Computed values

nisbite (NiSb2)
functional: GGA-PBE
volume per atom: 22 A^3/atom
experiment: volume 19.00 Å³/atom (diffraction)

alpha-GeSe, 2D sheet, thickness of 4 layers
functional: SCAN
electron affinity: 3.8 eV
experiment: GeSe (Pnma): electron affinity 4.27 eV (ionisation energy less the band gap)

ordered V3Ge0.5Si0.5 (Pm-3, No. 200)
functional: GGA-PBE
lattice parameter a: 4.729 Å
volumetric mass density: 6.379 g cm⁻³
mean nearest-neighbour (NN) spacing: 2.387 Å
average nearest-neighbor distance around Ge (CN = 12): 2.658 Å

AlCl3 (C2/m, No. 12), 2D sheet, thickness of 3 layers
functional: HSE
electron affinity: 2.1 eV

PbAuYMg (I-4m2, No. 119), neutral gold on the lead site, 32-atom simulation cell, -1% equibiaxial strain parallel to (001)
functional: GGA-PBE
average outward breathing displacement of the defect's nearest neighbours: -0.148 Å
largest host-atom relaxation distance: 0.162 Å

ordered Sc0.75In0.25N (I4/mmm, No. 139)
functional: GGA-PBEsol
lattice parameter a: 4.517 Å
c: 9.065 Å

HfNBr (Pmmn), sheet, 2 layers
functional: PBE+D3(BJ)
ionisation energy: 6.1 eV

(11-20) delafossite CoPtO2 surface, 8.4 Å slab
functional: LDA
electronic DOS in a window of about ±0.2 eV centered on the Fermi energy: 0.656 states/eV per atom
spin polarization near EF: -25.21 %
highest spin magnetic moment among all atomic sites: 1.460 μ_B

InGa2SbBi2 (P3m1, No. 156)
functional: WC
electronic DOS in a window of about ±0.4 eV centered on the Fermi energy: 0.107 states/eV per atom

AgCo (P-6m2, No. 187)
functional: EAM (force field)
modulus of rigidity (Hill average): 45.85 GPa
Hill-averaged Young's modulus: 124.3 GPa
C11: 226.0 GPa
C12: 130.1 GPa
C13: 95.93 GPa
C33: 202.2 GPa

ZrNCl, 2D sheet
functional: AM05
theoretical largest gap near EF: 1.831 eV
theoretical E_gap (HOMO-LUMO): 1.831 eV

In2GaP3 (Imm2), (010) surface, 12.1 Å film
functional: LDA
electron affinity: 4.2 eV

(11-20) ordered Si0.25Ge0.75 surface (P3m1, No. 156), H-terminated 8.0 Å slab
functional: r²SCAN
electron affinity: 3.2 eV

ordered Sn0.5Ge0.5O2 (Cmmm, No. 65), neutral fluorine interstitial, 24-atom supercell, referenced to the pure elements
functional: r²SCAN
remark: doubtful: it includes the strain energy of another functional's geometry
formation enthalpy: 1.3 eV

SnCdCl4 (C2/m, No. 12), 2D sheet, thickness of 2 layers
functional: rev-vdW-DF2
theoretical band-gap energy: 2.9 eV

ordered Zn0.75Cd0.25O (P-43m, No. 215)
functional: vdW-DF
CBM effective mass: 0.11 m0

AlAg (R-3m, No. 166), neutral vacancy on the aluminum sublattice, 32-atom host supercell, Al-rich regime
functional: LDA
remark: doubtful: it includes the strain energy of another functional's geometry
formation enthalpy: 1.0 eV

Cs2GeCS (P-6m2, No. 187)
functional: PET-OMAD-S (machine-learned potential)
remark: without LO-TO splitting
highest-frequency Γ mode without LO–TO splitting: 546 1/cm

GeO2, (001)-oriented slab, ≈7-Å-thick layer
functional: WC
electron affinity: 6.4 eV

CrMo3N4 (P-6m2, No. 187), neutral hydrogen interstitial, 32-atom supercell
functional: GGA-PBEsol
electronic DOS in a window of about ±0.4 eV centered on the Fermi energy: 0.546 states/eV per atom

(1 1 0) CsCl-type RhMg surface (Pm-3m, No. 221), 8.8 Å slab
functional: LDA
electronic DOS in a window of about ±0.2 eV centered on the Fermi energy: 0.950 states/eV per atom

AuSb2 (Pa-3, No. 205)
functional: GGA-PBEsol
lattice parameter a: 6.671 Å
experiment: a = 6.66 Å (cP12)

beta-Ge3N4 (P63/m, No. 176), neutral hydrogen interstitial, 28-atom supercell
functional: GGA-PBEsol
largest host-atom relaxation distance: 0.296 Å

Cd3ZnTe4 (Cm), (010) surface, 9.0 Å film
functional: GGA-PBEsol
E_surf: 0.2 J/m2

In2AlP3 (P-3m1), neutral In-on-P antisite (next to 6 In), 24-atom cell, from the pure elements
functional: GGA-PBEsol
formation enthalpy: 0.6 eV

Sn2GeSi (Cm), (010) surface, 5.5 Å film
functional: GGA-PBEsol
E_surf: 0.4 J/m2

GaAl3Sb4 (Amm2)
functional: optB88-vdW
remark: doubtful: it includes the strain energy of another functional's geometry
E_f: -0.2 eV atom⁻¹

BiK2SbO6 (R3, No. 146)
functional: GGA-PBEsol
remark: doubtful: it includes the strain energy of another functional's geometry
ΔH_mix relative to KSbO3 (R-3) and KBiO3 (R-3): 1.971 meV per atom

alpha-Al2O3 (R-3c, No. 167)
functional: GGA-PBE
theoretical largest gap near EF: 5.853 eV
theoretical E_gap (HOMO-LUMO): 5.853 eV
experiment: band gap 8.8 eV (α, direct)

SnCs4GeICl11 (Cm, No. 8)
functional: r2SCAN+D3(BJ)-ATM
volume per atom: 32 A^3/atom

(11-20) Hg2CdSe3 surface (P3m1, No. 156), 6.5 Å slab
functional: GGA-PBEsol
electron affinity: 4.5 eV

(0 1 0) PdTiSi2 surface (Pmn21, No. 31), 17.2 Å slab
functional: GGA-PBE
electronic DOS in a window of about ±0.2 eV centered on the Fermi energy: 0.511 states/eV per atom